* InAl4Sb5 (Imm2), -1.5% biaxial strain in the (001) plane: r²SCAN E(ε) − E(0) 3.662 meV atom⁻¹, mean in-plane normal stress in the tension-positive convention -1.305 GPa
* Ba3MgO4 (Cmmm): SOGGA electron band mass 0.55 mₑ
* AuCu2Ir (R3m): r²SCAN (remark: without LO-TO splitting) highest Γ-point phonon frequency 250 cm^-1
* As2O6Sr (C2/m): GGA-PBEsol lowest zone-center optical phonon frequency (negative if imaginary) 103.2 cm^-1, average ε∞ 3.817, zero-frequency electronic refractive index (directional average) 1.954
* KFePb2O6 (R3): GGA-PBEsol (remark: not the ground state) C13 54.89 GPa, C33 68.61 GPa, C44 32.09 GPa, highest spin magnetic moment among all atomic sites 2.018 μ_B, ν_VRH 0.335, longitudinal sound speed in the polycrystalline material 4.083 km/s
* EuC2 (europium dicarbide) (I4/mmm), +2% (001) biaxial strain: r²SCAN cell volume per atom 17.4 Å³ per atom; vs measured: unstrained EuC2 (C2/c): volume 18.70 Å³/atom (298 K, diffraction)
* Al4CuIr2Pt (C222): r²SCAN average DOS within approximately ±0.2 eV of the Fermi level 0.297 states/eV per atom
* Au2SnZn (Fm-3m), at the lattice parameters of MgAu2Sn: HISS+SOC theoretical band gap Eg 0.00 eV
* BeCd3Te4 (Pmm2): r²SCAN (remark: without LO-TO splitting) highest Γ-point phonon frequency 418 cm^-1
* AuClCsRb (F-43m): r2SCAN0 theoretical lowest direct bandgap 4.946 eV
* LiN9Na2 (C2/m): r²SCAN cell volume per atom 12.9 Å³ per atom
* NVW (P31m): MACE-MPA-0 (machine-learned potential) bulk modulus 231 GPa
* GeO2 (germanium oxide) (Fddd): r²SCAN bulk modulus 200 GPa; vs measured: GeO2 (tetragonal, P42/mnm): bulk modulus 259 GPa
* CuGe3NiO8 (Cm): GGA-PBEsol ΔEf -1.32 eV/atom
* Al2HfZr (Amm2): r²SCAN ΔEf -0.49 eV/atom
* Ca2GaIn3Te8 (Pm), +1.2% (010) biaxial strain: optPBE-vdW theoretical lowest direct bandgap 0.941 eV
* Al2InN4Sc (P-4m2), +1.2% (100) biaxial strain: PET-MAD-S 1.6 (machine-learned potential) E(ε) − E(0) 4.003 meV atom⁻¹, mean in-plane normal stress in the tension-positive convention 4.202 GPa
* NbAg3Au (Cm): GGA-PBEsol ΔEf 0.16 eV/atom
* GeSe2 (germanium diselenide) (Pa-3), at the lattice parameters of PbSe2: HSE lowest zone-center optical phonon frequency (negative if imaginary) -126.5 cm^-1
* Al5As4Sb (I-4), +1.6% uniaxial strain along [001]: HSE theoretical band gap Eg 1.93 eV
* CaLa2NSn (P4/mmm): SCAN+rVV10 cell volume per atom 25.3 Å³ per atom
* wurtzite lithium chloride: PBEsol+D3(BJ) theoretical lowest direct bandgap 5.891 eV; vs measured: LiCl (rock salt, Fm-3m): band gap 9.4 eV (mostly low-temperature values)
* LiAlSe2 (lithium aluminum selenide) (I-42d), at the lattice parameters of LiAlS2: GGA-PBEsol (remark: without LO-TO splitting) highest Γ-point phonon frequency 466 cm^-1
* GeSi (P3m1), +1.5% (0001) biaxial strain: PET-MAD-S 1.6 (machine-learned potential) (remark: without LO-TO splitting) highest Γ-point phonon frequency 408 cm^-1; vs measured: Si0.5Ge0.5 (diamond-type random alloy, Fd-3m): highest zone-centre phonon 490 cm⁻¹ (film, 300 K, Raman scattering)